Simulation summary

Compound	Symmetry	Case	Functional	Remark	Result	experimental value
InCu3Ga4O8	Pmm2	neutral vacancy on the copper sublattice (site 1 of 3), 32-atom supercell, referenced to the pure elements	HSE06	doubtful: it includes the strain energy of another functional's geometry	energy of formation 1.34 eV	-
Ti6C2O	P42/mnm	(001) surface, 9.2 Å film	MACE-MPA-0 (machine-learned potential)	-	E_surf 2.84 J/m2	-
Mn2Rh3Ge	P-3m1	(11-20) facet, film 8.5 angstroms in thickness	HSE06	doubtful: it includes the strain energy of another functional's geometry	E_surf 1.88 J/m2	-
FrLiWO4	I-4	-	HSE06	-	theoretical largest energy gap near the Fermi level 5.936 eV; theoretical energy gap between occupied and unoccupied states 5.936 eV	-
Sb2AsS2	C2/m	-	r2SCAN+D3(BJ)	-	cell volume per atom 24.4 A^3/atom	volume = 24.04 Å³/atom (diffraction)
AgHgPS4	Pc	neutral antisite phosphorus on the mercury sublattice, 28 atoms per supercell	PBE0	-	theoretical energy gap between occupied and unoccupied states 1.783 eV; total spin moment per cell 1 Bohr magnetons; maximum local spin moment 0.300 Bohr magnetons	-
Mn3Al9Si	P6_3/mmc	substitutional molybdenum on the manganese site, substituted fraction x = 1/6	r2SCAN	-	ΔE_sub 0.32 eV	-
wurtzite GaAs	-	substitutional lithium on the gallium site, substituted fraction x = 1/18	r2SCAN	doubtful	ΔE_sub 1.25 eV	-
SrLa2Ni9	R-3m	neutral vacancy on the nickel sublattice (site 2 of 3), 36 atoms per supercell	r2SCAN	doubtful: the average over energy may be far from the value at the Fermi level itself, and can even change the other way	mean density of states in a window of roughly ±0.4 eV centred on EF 0.788 states/eV per atom	-
Zr3TiWSi3	P-6c2	neutral Ti-on-W antisite, 32-atom cell, from the pure elements	LDA	doubtful: it includes the strain energy of another functional's geometry	energy of formation -1.11 eV	-
Cd2Zn4STe5	Cm	-	HSE06	-	a-axis lattice constant 22.64 Å; lattice parameter b 4.363 Å; lattice parameter c 7.556 Å; theoretical density 5.455 g/cm^3; mean NN distance 2.588 Å; angle between the a and c axes of the conventional cell 109.4 deg	-
Ni3InSn2	P6/mmm	neutral vacancy on the indium sublattice, 36 atoms per supercell	r2SCAN	-	mean density of states in a window of roughly ±0.4 eV centred on EF 0.465 states/eV per atom	-
Ta5Mo4	I4/mmm	(100) surface, 14.5 Å film	HSE06	-	mean density of states in a window of roughly ±0.2 eV centred on EF 0.574 states/eV per atom	-
B2 NiMn	-	substitutional lead on the manganese site, substituted fraction x = 1/16	PET-OMat-S (machine-learned potential)	-	ΔE_sub 1.26 eV	-
Hf3Rh3Ni2B	P-62m	neutral antisite rhodium on the nickel sublattice, 27-atom supercell, referenced to the pure elements	r2SCAN	-	energy of formation -0.15 eV	-
H3CdSI3	P1	sheet, 1 layer	r2SCAN+D3(BJ)	-	me* 0.44 m_e	-
Co3Sn4	R-3m	(0001) surface, 8.8 Å film	r2SCAN+rVV10	-	work function 4.23 eV	-
khatyrkite (Al2Cu)	-	(101) facet, film 9.4 angstroms in thickness	LDA	doubtful: it includes the strain energy of another functional's geometry	E_surf 1.37 J/m2	-
CoCuAl	F-43m	-	r2SCAN	-	a-axis lattice constant 5.480 Å	-
Ag2Te2S	C2/m	-	r2SCAN	-	cell volume per atom 27.4 A^3/atom	-
Sr2SiO4	Fddd	-	r2SCAN	-	cell volume per atom 15.2 A^3/atom	-
HfZrN2	Pmmn	neutral vacancy on the hafnium sublattice, 32 atoms per supercell	r2SCAN	-	average displacement of first-nearest-neighbor atoms away from the defect site 0.115 Å; largest atomic shift in the host crystal 0.127 Å	-
HfTa2Nb2C5	C2/m	-	PBEsol	-	cell volume per atom 11.2 A^3/atom	-
Nb2CN	Cmc2_1	(110) facet, film 4.1 angstroms in thickness	PBEsol+DMFT	-	largest persistent d-electron local moment in the paramagnet 0.124 Bohr magnetons; maximum short-time (τ = 0) d-shell moment 1.647 Bohr magnetons; quasiparticle mass enhancement factor m*/mb 1.105	-
SrLaIn	P6_3/mmc	(10-10) facet, film 9.7 angstroms in thickness	PBEsol	-	theoretical Eg 0.00 eV	-
Mo3Re2S10	Cm	neutral Mo vacancy (site 1 of 3), 30-atom cell	HSE06+D3(BJ)	doubtful: the average over energy may be far from the value at the Fermi level itself, and can even change the other way	mean density of states in a window of roughly ±0.4 eV centred on EF 0.155 states/eV per atom	-
stibnite (Sb2S3)	-	substitutional arsenic on the antimony site (3-fold site), substituted fraction x = 1/16	r2SCAN+rVV10+SOC	doubtful: it includes the strain energy of another functional's geometry	ΔE_sub 0.48 eV	-
Al3B3P4As2	P3m1	-	r2SCAN+D3(BJ)	-	theoretical largest energy gap near the Fermi level 0.581 eV; theoretical energy gap between occupied and unoccupied states 0.581 eV	-
Ba3Sr4O7	Immm	substitutional sulfur on the oxygen site (site 4 of 4), substituted fraction x = 1/14	SevenNet-0 (machine-learned potential)	-	ΔE_sub 1.73 eV	-
CsCl-type ScPd	-	substitutional silver on the palladium site, 12.5% Ag substitution	EV93	doubtful	mean density of states in a window of roughly ±0.4 eV centred on EF 0.738 states/eV per atom	-
InGa5Sb6	P-4m2	substitutional aluminum on the gallium site (site 3 of 3), substituted fraction x = 1/10	r2SCAN	-	ΔE_sub -0.05 eV	-
Sn4S4Te3Se	Pm	-	r2SCAN+D3(BJ)	-	average distance between Se and its 3 nearest neighbours 2.722 Å; average distance between Te and its 3 nearest neighbours 2.890 Å	-